DFT (r2SCAN) run on Gd2CBr in P6_3/mmc finished: bulk modulus K = 72 GPa
DFT (r2SCAN) run on Zr5FePt3 in P6_3/mcm finished: formation energy per atom = -0.7 eV atom⁻¹
r2SCAN+U run on 4H-BaMnO3 finished: mean atomic volume = 13 Å³ per atom; vs experimental value: BaMnO3 (R-3m): volume 12.93 Å³/atom (diffraction)
DFT (r2SCAN) run on TiGeSb in P4/nmm finished: mean atomic volume = 19 Å³ per atom; vs experimental value: volume 18.76 Å³/atom (295 K, diffraction)
r2SCAN0 run on BeSiF6 in Fm-3m finished: mean atomic volume = 10 Å³ per atom
DFT (r2SCAN) run on Na2SrAs2 in I4/mmm finished: mean atomic volume = 25 Å³ per atom
DFT (r2SCAN) run on RbSbTeO6 in Imma finished: mean atomic volume = 15 Å³ per atom
DFT (r2SCAN) run on NaSnSb in P6_3mc finished: mean atomic volume = 32 Å³ per atom
hybrid DFT (HSE06) run on Ca2GeSiN4 in C2 finished: formation energy per atom = -0.8 eV atom⁻¹
DFT (r2SCAN) run on MgBe3O4 in P6_3mc finished: mean atomic volume = 8 Å³ per atom
rev-vdW-DF2 run on S2Br2 in Aea2 finished: calculated density = 2.75 g/cm³, decomposition energy (negative if stable) = 49 meV per atom
r2SCANh run on SrAg6O8 in Fm-3m finished: mean atomic volume = 17 Å³ per atom
DFT-PBE run on CaNi2Rh in R-3m finished: formation energy per atom = -0.2 eV atom⁻¹
hybrid DFT (HSE06) run on hexagonal YPO4 finished: calculated E_gap = 7.3 eV; vs experimental value: YPO4 (I41/amd): optical gap 8.55 eV (powder, 7 K, exciton peak in VUV luminescence excitation spectrum)
DFT (LDA) run on SrAlO(BO3) in P2_12_12_1, compare: mixture finished: volume V calculated within the local density approximation (LDA) = 10.83 Å³ per atom, E_f (LDA) = -3.205 eV atom⁻¹
DFT (r2SCAN) run on full-Heusler Co2MnAl finished: net spin moment = 1.0 μB/atom; vs experimental value: saturation moment per atom 1.01 μB (L2_1 Heusler)
DFT (r2SCAN) run on CaRh2Si2 in I4/mmm finished: mean atomic volume = 17 Å³ per atom
DFT-PBE run on La2Pt3Al in R-3m finished: formation energy per atom = -1.1 eV atom⁻¹
r2SCAN+U run on Co2F7 in Cm finished: mean atomic volume = 13 Å³ per atom
DFT (r2SCAN) run on ZrFe2Si2 in I4/mmm, no spin finished: shear elastic modulus = 102 GPa, Young's modulus = 261 GPa
hybrid DFT (HSE06) run on Ba2LaNbO6 in P2_1/c finished: calculated E_gap = 4.6 eV
DFT-PBE run on Be4AlPS4 in Imm2 finished: formation energy per atom = -0.9 eV atom⁻¹
DFT (r2SCAN) run on ScHfTc2 in Fm-3m finished: formation energy per atom = -0.3 eV atom⁻¹
DFT (r2SCAN) run on NaAgHgO2 in I4mm finished: formation energy per atom = -0.7 eV atom⁻¹
r2SCAN+U run on NiFe2TcO6 in R3 finished: calculated density = 5.85 g/cm³, decomposition energy (negative if stable) = 34 meV per atom
r2SCAN+rVV10 run on BaHfS3 in P6_3/mmc finished: calculated E_gap = 0.4 eV
DD-RSH-CAM with spin-orbit coupling run on CsCl-type CsBr finished: calculated E_gap = 7.3 eV; vs experimental value: band gap 7.3 eV
DFT (r2SCAN) run on Hg2RhTaO6 in C2/m finished: formation energy per atom = -1.4 eV atom⁻¹
r2SCAN+U run on Li3Ni2NbO6 in C2/m finished: formation energy per atom = -2.2 eV atom⁻¹
r2SCAN+U run on CsMnF4 in P4/mbm finished: formation energy per atom = -3.0 eV atom⁻¹
DFT (r2SCAN) run on Sn in I-42d, no spin finished: formation energy per atom = 0.1 eV atom⁻¹; vs experimental value: Sn (grey, Fd-3m): formation enthalpy -2.09 kJ/mol (298 K, relative to white Sn)
DFT-PBE run on TiOsP in Pnma finished: mean atomic volume = 14 Å³ per atom